Within EAM (force field), trigonal CuAuCo (P3m1) is found to have a C44 of 36.88 GPa and a maximum zone-centre phonon frequency ω_max of the modelled cell of 241.7 1/cm. Within PET-OMat-S (machine-learned potential), hexagonal Sn3Mn6ScSi3 (P-6m2) is found to have a C44 of 74.44 GPa. Within PET-OMAD-S (machine-learned potential), rhombohedral Lu2Rb3P3 (R-3m) is found to have a C44 of 1.94 GPa. hexagonal Pb3Y2Cd3 (P-6m2) was studied in PET-OMat-S (machine-learned potential), where its C44 equals 7.32 GPa. tetragonal Na2K2OI2 (I4/mmm) was studied in SevenNet-l3i5 (machine-learned potential), where its C44 equals 5.26 GPa. Within SevenNet-0 (machine-learned potential), trigonal AuKSeO6 (P312) is found to have a C44 of 15.36 GPa, a Poisson's ratio from the Hill-averaged bulk and shear moduli of 0.332, a polycrystalline longitudinal elastic wave velocity vl of 4.018 km/s, a transverse sound velocity vt of the polycrystalline aggregate of 2.014 km/s and a θD from the mean sound velocity of 268.3 K. Within MACE-MPA-0 (machine-learned potential), InGaS3 (P63/mmc) is found to have a C44 of 33.15 GPa. LaGa2 (P6/mmm) (on the lattice of YGa2) was studied in MACE-MPA-0 (machine-learned potential), where its C44 equals 66.76 GPa, its Poisson's ratio from the Hill-averaged bulk and shear moduli equals 0.283, its polycrystalline longitudinal elastic wave velocity vl equals 4.494 km/s, its transverse sound velocity vt of the polycrystalline aggregate equals 2.473 km/s and its θD from the mean sound velocity equals 296.7 K. Within DFT (PBEsol), Sn2Ge3Si3 (P3m1) (remark: doubtful) is found to have a C44 of 31.71 GPa, a Poisson's ratio from the Hill-averaged bulk and shear moduli of 0.330, a Vickers hardness (empirical model) of 3.909 GPa, a polycrystalline longitudinal elastic wave velocity vl of 4.709 km/s, a transverse sound velocity vt of the polycrystalline aggregate of 2.373 km/s and a θD from the mean sound velocity of 273.3 K. Within PET-OMat-S (machine-learned potential), tetragonal CuAl (P4/mmm) (remark: doubtful: it relaxed to a cell whose proportions differ from the given one's by over 8%) is found to have a C44 of 37.79 GPa, a Poisson's ratio from the Hill-averaged bulk and shear moduli of 0.346, a polycrystalline longitudinal elastic wave velocity vl of 5.371 km/s, a transverse sound velocity vt of the polycrystalline aggregate of 2.608 km/s and a θD from the mean sound velocity of 367.9 K. rhombohedral ordered Hf0.8Zr0.2N (R-3m) was studied in PET-OMat-S (machine-learned potential), where its C44 equals 166.9 GPa, its Poisson's ratio from the Hill-averaged bulk and shear moduli equals 0.270, its polycrystalline longitudinal elastic wave velocity vl equals 5.888 km/s, its transverse sound velocity vt of the polycrystalline aggregate equals 3.305 km/s and its θD from the mean sound velocity equals 481.6 K. Within PET-MAD-S 1.6 (machine-learned potential), rhombohedral ordered Ga0.8In0.2P0.8As0.2 (R3m) is found to have a C44 of 37.25 GPa, a Poisson's ratio from the Hill-averaged bulk and shear moduli of 0.252, a Vickers hardness (empirical model) of 6.421 GPa, a polycrystalline longitudinal elastic wave velocity vl of 5.335 km/s, a transverse sound velocity vt of the polycrystalline aggregate of 3.071 km/s and a θD from the mean sound velocity of 363.3 K. anti-Ruddlesden-Popper Sr4Sb2O was studied in MACE-MPA-0 (machine-learned potential), where its C44 equals 22.06 GPa, its Poisson's ratio from the Hill-averaged bulk and shear moduli equals 0.234, its polycrystalline longitudinal elastic wave velocity vl equals 4.049 km/s, its transverse sound velocity vt of the polycrystalline aggregate equals 2.386 km/s and its θD from the mean sound velocity equals 250.7 K. Within rigid-ion Morse (force field), rhombohedral Ti2ZnNiO6 (R3) is found to have a C44 of 54.10 GPa, a Poisson's ratio from the Hill-averaged bulk and shear moduli of 0.300, a polycrystalline longitudinal elastic wave velocity vl of 7.380 km/s, a transverse sound velocity vt of the polycrystalline aggregate of 3.942 km/s and a θD from the mean sound velocity of 601.0 K. In the lab, InN (P63mc) shows a nanoindentation hardness of 8.8 GPa (295 K, nanoindentation on the basal faces) and a Debye temperature of 660 K (calorimetric, fit over narrow temperature range, heat capacity Debye fit). In the lab, InN (P63mc) shows a C44 of 55 GPa (film, grazing-incidence inelastic x-ray scattering). w-indium nitride was studied in GFN1-xTB (tight binding), where its C44 equals 22.90 GPa, its Poisson's ratio from the Hill-averaged bulk and shear moduli equals 0.335, its Vickers hardness (empirical model) equals 4.305 GPa, its polycrystalline longitudinal elastic wave velocity vl equals 4.322 km/s, its transverse sound velocity vt of the polycrystalline aggregate equals 2.155 km/s and its θD from the mean sound velocity equals 277.7 K. trigonal RuZr2N3 (P-3m1) was studied in PET-OMat-S (machine-learned potential), where its C44 equals 157.3 GPa, its Poisson's ratio from the Hill-averaged bulk and shear moduli equals 0.278, its polycrystalline longitudinal elastic wave velocity vl equals 7.431 km/s, its transverse sound velocity vt of the polycrystalline aggregate equals 4.123 km/s and its θD from the mean sound velocity equals 611.3 K. Within PET-MAD-S 1.6 (machine-learned potential), tetragonal AlGa2As2P (I-4m2) is found to have a C44 of 54.59 GPa, a Poisson's ratio from the Hill-averaged bulk and shear moduli of 0.245, a Vickers hardness (empirical model) of 6.414 GPa, a polycrystalline longitudinal elastic wave velocity vl of 5.365 km/s, a transverse sound velocity vt of the polycrystalline aggregate of 3.116 km/s and a θD from the mean sound velocity of 367.5 K. TaNb2CN2 (P-6m2) was studied in PET-OMAD-S (machine-learned potential), where its C44 equals 154.9 GPa, its Poisson's ratio from the Hill-averaged bulk and shear moduli equals 0.251, its polycrystalline longitudinal elastic wave velocity vl equals 7.093 km/s, its transverse sound velocity vt of the polycrystalline aggregate equals 4.089 km/s and its θD from the mean sound velocity equals 610.2 K. Within PET-OMat-S (machine-learned potential), rhombohedral ordered RuGe0.25Si0.75 (R3) is found to have a C44 of 74.49 GPa, a Poisson's ratio from the Hill-averaged bulk and shear moduli of 0.306, a polycrystalline longitudinal elastic wave velocity vl of 5.897 km/s, a transverse sound velocity vt of the polycrystalline aggregate of 3.117 km/s and a θD from the mean sound velocity of 434.4 K. When Co (Fm-3m) is measured, the C44 is 92 GPa (298 K) and the Debye temperature is 410 K (cubic). When Co (P63/mmc) is measured, the transverse speed of sound is 3.04 km/s. When Co (cubic close-packed (fcc), nanocrystalline, Fm-3m) is measured, the ordered moment is 1.8 μB (film, 21.6 nm, for Co, 300 K, SQUID magnetometry). cubic cobalt (Fm-3m) was studied in DFT (PBEsol), where its C44 equals 167.2 GPa, its maximum local spin moment equals 1.704 μB, its transverse sound velocity vt of the polycrystalline aggregate equals 3.578 km/s and its θD from the mean sound velocity equals 542.3 K. LaYMn2O6 (P-3m1) was studied in SevenNet-l3i5 (machine-learned potential), where its C44 equals 73.74 GPa, its Poisson's ratio from the Hill-averaged bulk and shear moduli equals 0.327, its polycrystalline longitudinal elastic wave velocity vl equals 6.471 km/s, its transverse sound velocity vt of the polycrystalline aggregate equals 3.283 km/s and its θD from the mean sound velocity equals 456.8 K. Within PET-OMat-S (machine-learned potential), tetragonal FeAlLa2O6 (P4/mmm) is found to have a C44 of 115.0 GPa, a Poisson's ratio from the Hill-averaged bulk and shear moduli of 0.168, a polycrystalline longitudinal elastic wave velocity vl of 6.384 km/s, a transverse sound velocity vt of the polycrystalline aggregate of 4.032 km/s and a θD from the mean sound velocity of 588.2 K. Within PET-OMat-S (machine-learned potential), tetragonal NiLa2GeO6 (P4/mmm) is found to have a C44 of 59.74 GPa. rhombohedral ordered In0.5Ga0.5P0.5Sb0.5 (R3m) was studied in PET-OMat-S (machine-learned potential), where its C44 equals 24.94 GPa. hexagonal AlB5P6 (P-6m2) was studied in GFN1-xTB (tight binding), where its C44 equals 4.38 GPa and its Poisson's ratio from the Hill-averaged bulk and shear moduli equals 0.333. Within MACE-MPA-0 (machine-learned potential), tetragonal PbSr2GeO6 (P4/mmm) is found to have a C44 of 62.31 GPa, a Poisson's ratio from the Hill-averaged bulk and shear moduli of 0.262, a polycrystalline longitudinal elastic wave velocity vl of 5.774 km/s, a transverse sound velocity vt of the polycrystalline aggregate of 3.278 km/s and a θD from the mean sound velocity of 452.7 K. trigonal Ge3Si2C (P3m1) was studied in MACE-MPA-0 (machine-learned potential), where its C44 equals 34.84 GPa, its Poisson's ratio from the Hill-averaged bulk and shear moduli equals 0.320, its Vickers hardness (empirical model) equals 5.193 GPa, its polycrystalline longitudinal elastic wave velocity vl equals 5.491 km/s, its transverse sound velocity vt of the polycrystalline aggregate equals 2.826 km/s and its θD from the mean sound velocity equals 357.0 K. Within MACE-MPA-0 (machine-learned potential), hexagonal NbVC2 (P-6m2) is found to have a C44 of 95.18 GPa and a Poisson's ratio from the Hill-averaged bulk and shear moduli of 0.380. Co3IrSi4 (R3) was studied in MACE-MPA-0 (machine-learned potential), where its C44 equals 116.5 GPa, its Poisson's ratio from the Hill-averaged bulk and shear moduli equals 0.301, its polycrystalline longitudinal elastic wave velocity vl equals 6.821 km/s, its transverse sound velocity vt of the polycrystalline aggregate equals 3.639 km/s and its θD from the mean sound velocity equals 536.7 K. trigonal Ta2NbC3 (P-3m1) was studied in MACE-MPA-0 (machine-learned potential), where its C44 equals 232.9 GPa, its Poisson's ratio from the Hill-averaged bulk and shear moduli equals 0.266, its polycrystalline longitudinal elastic wave velocity vl equals 7.278 km/s, its transverse sound velocity vt of the polycrystalline aggregate equals 4.109 km/s and its θD from the mean sound velocity equals 606.8 K. Cs2AgInI6 (P4/mmm) was studied in PET-OMAD-S (machine-learned potential), where its C44 equals 6.30 GPa. Within DFT (r2SCAN), cubic NiLuP (F-43m) is found to have a C44 of 47.53 GPa, a Poisson's ratio from the Hill-averaged bulk and shear moduli of 0.313, a polycrystalline longitudinal elastic wave velocity vl of 4.761 km/s, a transverse sound velocity vt of the polycrystalline aggregate of 2.486 km/s and a θD from the mean sound velocity of 325.0 K.